First-principles data

crystal; symmetry; system; method; result; expt.
Na5CoSO2; P4/mmm; neutral B interstitial, 36-atom cell; PBE; largest shift of a host atom 1.537 Å; -
bcc tantalum; -; -; ADP (force field); volume 18 Å³ per atom; volume = 18.06 Å³/atom (diffraction)
CaAl2Si2; P-3m1; -; PBEsol; volume 21 Å³ per atom; volume = 21.11 Å³/atom (diffraction)
In3AsSb2; I-4m2; (100) surface, 6.9 Å film; HSE03; electron affinity 4.2 eV; -